First-principles data

Q: What does PET-MAD-S 1.6+D3(BJ) (machine-learned potential) give for T2-MgAl2C2?
A: The volume is 11.3 Å³/atom.
As measured, it has a volume of 11.49 Å³/atom (298 K, diffraction).

Q: What does DFT (PBEsol) give for In2SbAs (P-4m2)?
A: The volume is 31.4 Å³/atom.

Task: estimate the r2SCAN meta-GGA result for ordered InP0.6Sb0.4 (R3m).
Answer: volume 29.4 Å³/atom

Q: What does PBE+D3(BJ) give for ε-indium monoselenide?
A: The volume is 29.3 Å³/atom.

Q: What does optB88-vdW give for the Pd-Ni-Sn compound Pd4Ni2Sn3 (Amm2)?
A: The volume is 16.8 Å³/atom.

Q: What does SevenNet-l3i5 (machine-learned potential) give for monoclinic sodium hydroxide (remark: doubtful)?
A: The volume is 11.3 Å³/atom.
As measured, it has a volume of 10.98 Å³/atom (diffraction).

Task: estimate the PBE+D3(BJ) result for AlGaTeSe (P3m1).
Answer: volume 27.3 Å³/atom

Task: estimate the DFT (PBEsol) result for Sb2SSeTe (P21/m).
Answer: volume 27.9 Å³/atom